According to rev-vdW-DF2, MnTe₂ (Cmce, No. 64) (-0.8% biaxial strain in the (001) plane) has a cell parameter a of 3.751 Å, a cell length b of 6.394 Å, a lattice constant c of 12.75 Å, a ρ_calc of 6.739 g/cm3, an average nearest-neighbour interatomic distance of 2.649 Å and a min. Mn–1NN distance of 2.649 Å. Measurements on unstrained MnTe2 (Pa-3) find a density of 6.15 g/cm³ (from lattice constant).

At the HSE12 level, TiSn₃SSe₇ (P3m1, No. 156) (at 3 GPa) shows a theoretical direct gap Eg,dir of 1.263 eV.

At the DFT (r2SCAN) level, In₂BPAs₂ (Pm, No. 6) shows a mean B-site bond distance (CN = 4) of 2.163 Å.

At the HISS level, PdNi₃ (C2/m, No. 12) (spins ferromagnetic) shows a DOS near EF (about ±0.2 eV) of 0.227 states/eV per atom, a spin polarisation near the Fermi level of -13.56 % and a largest atomic spin magnetic moment of 1.083 μB.

According to LDA (VWN), YTaPb (P4/nmm, No. 129) (on the lattice of YTaGe) has a DOS near EF (about ±0.2 eV) of 0.869 states/eV per atom.

According to DFT (PBEsol), Ag₄TeSe₂ (P1, No. 1) (-1% uniaxial strain along [100]) has a maximum first-shell bond length around tellurium of 2.918 Å and a mean ε_trans of 0.424 %.

At the DFT (PBEsol) level, WFe₃Ni₄ (I4/mmm, No. 139) (at 2 GPa) shows a DOS near EF (about ±0.2 eV) of 0.972 states/eV per atom, a spin polarisation near the Fermi level of -25.45 % and a largest atomic spin magnetic moment of 2.503 μB.

According to DFT (PBEsol), Cs3MnO4 (I-42m) has a magnetization M of 0.25 μB per atom.

According to PET-MAD-S 1.6 (machine-learned potential), Ga₄N₂PSb (Amm2, No. 38) has a V/N of 17.1 Å³/atom.

According to DFT-LDA, NaIn₂GaI₄ (P2/m, No. 10) has a theoretical direct gap Eg,dir of 0.813 eV.

According to DFT (r2SCAN), Sc₃Ga₂N₅ (I4̄m2, No. 119) (-3.6% biaxial strain in the (001) plane, other dimensions held) has an average nearest-neighbour interatomic distance of 1.990 Å, a min. N–1NN distance of 1.933 Å and a maximum first-shell bond length around nitrogen of 2.051 Å.

According to DFT (r2SCAN), ferberite (FeWO4) (P2/c) (+0.75% biaxial strain in the (001) plane) has a DOS near EF (about ±0.4 eV) of 0.399 states/eV per atom, a spin polarisation near the Fermi level of -99.37 %, a largest atomic spin magnetic moment of 3.703 μB, an E(ε) − E(0) of 0.797 meV atom⁻¹ and a mean in-plane normal stress in the tension-positive convention of 2.019 GPa. In the lab, FeWO4 (P2/c) shows an ordered moment of 4.75 μB (for Fe, at 30 K, by neutron diffraction, on a powder).

At the r2SCAN+D3(BJ) level, Sb₂Ga₂SSe₅ (P3̄m1, No. 164) (-0.5% uniaxial strain along [11-20]) shows a DOS near EF (about ±0.2 eV) of 0.132 states/eV per atom, an E(ε) − E(0) of 0.146 meV atom⁻¹ and a uniaxial stress (+ tensile, − compressive) of -0.411 GPa.

At the HSE06+D3(BJ) level, C₂₈H₂₀F₄N₆ (P2₁/m, No. 11) (at 1.5 GPa) (remark: doubtful: the cell isn't fully relaxed) shows a theoretical E_gap of 0.23 eV. As measured, C28H20F4N6 (P21/m) at ambient pressure has an optical gap of 0.81 eV (optical charge-transfer band).

At the DFT (PBEsol) level, CoNi₂Zn (P4/mmm, No. 123) shows a V/N of 10.9 Å³/atom.

At the DFT (r2SCAN) level, MnIr2Sn (Fm-3m) shows a magnetization M of 1.25 μB per atom.

At the DFT (r2SCAN) level, Ba₄ZnAg₂Al (Pmm2, No. 25) (Pmm2 order with 0% unlike pairs) shows a cell parameter a of 4.773 Å, a cell length b of 5.051 Å, a lattice constant c of 12.12 Å, a ρ_calc of 4.870 g/cm3 and an average nearest-neighbour interatomic distance of 3.115 Å.

At the MACE-MPA-0 (machine-learned potential) level, CoAg₂Cu₃ (P3m1, No. 156) shows a lowest Γ-point phonon frequency excluding acoustic modes (imaginary reported as negative) of 41.00 cm^-1.

According to DFT (PBEsol), MgZn₂O₃ (P3m1, No. 156) (+1.2% uniaxial strain along [11-20]) has a lowest Γ-point phonon frequency excluding acoustic modes (imaginary reported as negative) of 54.81 cm^-1.

At the DFT (PBEsol) level, Rh₂CuNiAl₂ (Fmm2, No. 42) shows a V/N of 15.1 Å³/atom.

At the DFT-LDA level, PbH₃Cl (Cmc2₁, No. 36) shows an electron band mass of 0.41 m_e.

According to WC, PtGe (P6₃/mmc, No. 194) has a DOS near EF (about ±0.2 eV) of 0.440 states/eV per atom and a mean magnitude of the group velocity on the Fermi surface of 8.421 10⁵ m/s.

According to DFT (r2SCAN), B3 BeTe (+2.4% uniaxial strain along [110], other dimensions held) has an electron band mass of 0.37 m_e.

According to DFT (PBEsol), Sr₂CuGe (R3m, No. 160) (remark: without LO-TO splitting) has a top zone-centre optical mode of 191 cm^-1.

At the B3PW91 level, CaZnCdSeO6 (R3) (remark: doubtful: the cells may differ in a second way, such as a distortion that only some of them made, so their differences needn't come from the stated change) shows a theoretical direct gap Eg,dir of 3.734 eV.

According to DFT-LDA, SrK₆F₈ (R3̄, No. 148) has a theoretical direct gap Eg,dir of 5.183 eV.

At the PBEsol+DMFT level, Sr₂ScCuO₆ (Fm3̄m, No. 225) shows a largest lasting magnetic moment of any d shell in the paramagnetic regime of 0.008 μB and a largest instantaneous d-electron local moment of 0.973 μB.

According to DFT (PBEsol), HfTiTl₄Al₆ (I4̄2m, No. 121) has a DOS near EF (about ±0.4 eV) of 0.486 states/eV per atom.

According to rVV10, C7H5P (Pc) has a V/N of 11.8 Å³/atom.

According to vdW-DF-cx, C₄Cl₃CoO₄Si (R3, No. 146) (remark: doubtful) has an electron band mass of 7.62 m_e.

At the SOGGA level, C₃Cl₆ (P1̄, No. 2) shows an electron band mass of 2.19 m_e.

At the DFT (r2SCAN) level, Sc₆WO₁₂ (R3̄, No. 148) (-2.4% biaxial strain in the (0001) plane) (remark: doubtful) shows an electron band mass of 3.64 m_e.